Simulation summary

With r2SCAN+rVV10, we obtain for the (30$\bar{3}$1) surface plane of RbMgBr$_{3}$ (P6$_{3}$/mmc) a surface energy of 0.2 J m-2.
With DFT-r2SCAN, we obtain for TiCu$_{2}$P (I4$_{1}$/amd) a shear modulus of 74 GPa and an E-modulus of 194 GPa.
With r2SCAN+U, we obtain for Mg$_{4}$VO$_{5}$ (R$\bar{3}$m) a net magnetic moment μ of 0.0 μB per atom.
With DFT-r2SCAN, we obtain for D019 Fe$_{3}$Sn a net magnetic moment μ of 2.0 μB per atom. Experimentally, it has a net moment of 1.7 μB/atom (at 2 K, by SQUID magnetometry, on a single crystal).
With rev-vdW-DF2, we obtain for Ge$_{3}$Te$_{4}$ (R$\bar{3}$m) a net magnetic moment μ of 0.0 μB per atom.
Calculations on K$_{2}$HgGeSe$_{4}$ (I$\bar{4}$2m) with DFT-r2SCAN yield a shear modulus of 12 GPa and an E-modulus of 32 GPa.
Calculations on Sc$_{4}$Ir$_{7}$Si$_{6}$ (Im$\bar{3}$m) with r2SCAN with the coupling to phonons yield a r2SCAN Sommerfeld coefficient of 18.64 mJ/(mol K²).
With DFT-r2SCAN, we obtain for Y$_{4}$Ni$_{2}$Zn$_{3}$ (Cmmm) a calculated density of 5.95 g/cm³, an E$_{hull}$ (compound itself excluded from the hull) of 24 meV per atom, a cohesive energy of 3.74 eV per atom and a N(E$_{F}$) of 0.65 per eV per atom.
With DFT-r2SCAN, we obtain for the (10$\bar{1}$) surface plane of Li$_{3}$Zn$_{2}$SbO$_{6}$ (C2/m) a surface energy of 0.9 J m-2.
With r2SCAN+rVV10, we obtain for Al2SnCl8 (C2/c) a volume per atom of 28 Å3/atom.
With r2SCAN+rVV10, we obtain for MgBeTe$_{2}$ (I$\bar{4}$2d) an E$_{rel}$ (α-NaFeO$_{2}$ type) of 312 meV per atom.
With DFT-r2SCAN, we obtain for the (10-1) surface of CaAl2O4 (P21/c) (remark: perhaps lowered by a distortion) a surface energy of 1.3 J m-2.
With DFT-HSE06, we obtain for CaZnOS (P6$_{3}$mc) a calculated electronic band gap of 4.0 eV. Experimentally, CaZnOS (P63mc) has an optical gap of 4.5 eV (the peak of the host exciton's band, not its onset, at 10 K, by luminescence excitation spectroscopy, on a powder).
Calculations on Zn2Fe3CrO8 (R-3m) with G0W0 from HSE06 yield a spin-conserving E$_{g}$^dir (G0W0/HSE06) of 3.80 eV, an exchange splitting of the conduction band minimum from G0W0 on top of HSE06 of 1.43 eV, an E$_{g}$ (G0W0/HSE06) of 3.61 eV and a splitting between majority- and minority-spin valence band edges in HSE06-based G0W0 of 0.25 eV.
With DFT-r2SCAN, we obtain for Li$_{4}$ZnN$_{2}$ (R$\bar{3}$m) a formation enthalpy of -0.5 eV per atom.
With DFT-r2SCAN, we obtain for Y4GaS2 (Cmcm) a formation enthalpy of -1.5 eV per atom.
With r2SCAN+rVV10, we obtain for the (010) surface plane of In$_{2}$AlPS$_{3}$ (Cm) a surface energy of 0.6 J m-2.
With DFT-r2SCAN, we obtain for PdRhO2 (R-3m) a formation enthalpy of -0.7 eV per atom.
With r2SCAN+U, we obtain for Pb$_{3}$Fe$_{2}$F$_{12}$ (P$\bar{1}$) a volume per atom of 14 Å3/atom.
With DFT-r2SCAN, we obtain for TaFePd6 (P4/mmm) a volume per atom of 15 Å3/atom.
Calculations on ZnCr2O4 (Fd-3m) with DFT-HSE06 yield a Young's modulus calculated with HSE06 of 222 GPa, an elastic shear modulus μ at the HSE06 level of 84 GPa and an incompressibility of 200.7 GPa. Measurements on it find a bulk modulus of 183.1 GPa (spinel).
With r2SCAN+rVV10, we obtain for sulvanite-type Cu$_{3}$VTe$_{4}$ a calculated density of 6.25 g/cm³, an E$_{hull}$ (compound itself excluded from the hull) of -26 meV per atom and a cohesive energy of 3.69 eV per atom.
Calculations on InAsSe (Pnma) with DFT-HSE06 yield a calculated lowest direct bandgap of 1.27 eV.
With DFT-HSE06, we obtain for CdO (Fm-3m) a net magnetic moment μ of 0.0 μB per atom.
Calculations on BaVF6 (P-1) with r2SCAN+U (remark: the magnetic order is undecided) yield a maximum on-site magnetic moment of 0.77 μB, a J$_{s}$ of 0.10 T and an energy advantage of parallel spin alignment over the best alternative arrangement of 0.0 meV per magnetic atom.
Calculations on wolframite InNbO$_{4}$ with DFT-r2SCAN yield a formation enthalpy of -2.5 eV per atom.
Calculations on K4OBr2 (I4/mmm) with DFT-HSE06 yield a calculated electronic band gap of 2.2 eV.
Calculations on 12R-Rb$_{2}$LiFeF$_{6}$ with r2SCAN+U yield a formation enthalpy of -3.0 eV per atom.
Calculations on Mn$_{3}$InC (Pm$\bar{3}$m) with DFT-r2SCAN yield a K$_{0}$ of 114 GPa.
With r2SCAN+U, we obtain for SrCu$_{2}$O$_{3}$ (Cmmm) a maximum on-site magnetic moment of 0.59 μB, a J$_{s}$ of 0.00 T and an energy advantage of parallel spin alignment over the best alternative arrangement of -167 meV per magnetic atom.
With DFT-r2SCAN, we obtain for Ba$_{2}$P$_{7}$I (P2$_{1}$/m) a volume per atom of 27 Å3/atom.
Calculations on Cs$_{2}$AgAlF$_{6}$ (Fm$\bar{3}$m) with G0W0 with spin-orbit coupling yield a calculated electronic band gap of 7.5 eV.